Computed values

We ran PET-OMat-S (machine-learned potential) on cubic ScSi₂ [Fm3̄m, #225] and found that its cell volume per atom is 20.3 Å³ per atom. Measurements on ScSi2 (P6/mmm) find a volume of 15.02 Å³/atom (diffraction).

When hexagonal Ba₅As₃ [P6₃/mcm, #193] (+4.5% biaxial strain in the (0001) plane) is calculated with r2SCAN, the cell volume per atom is 39.5 Å³ per atom.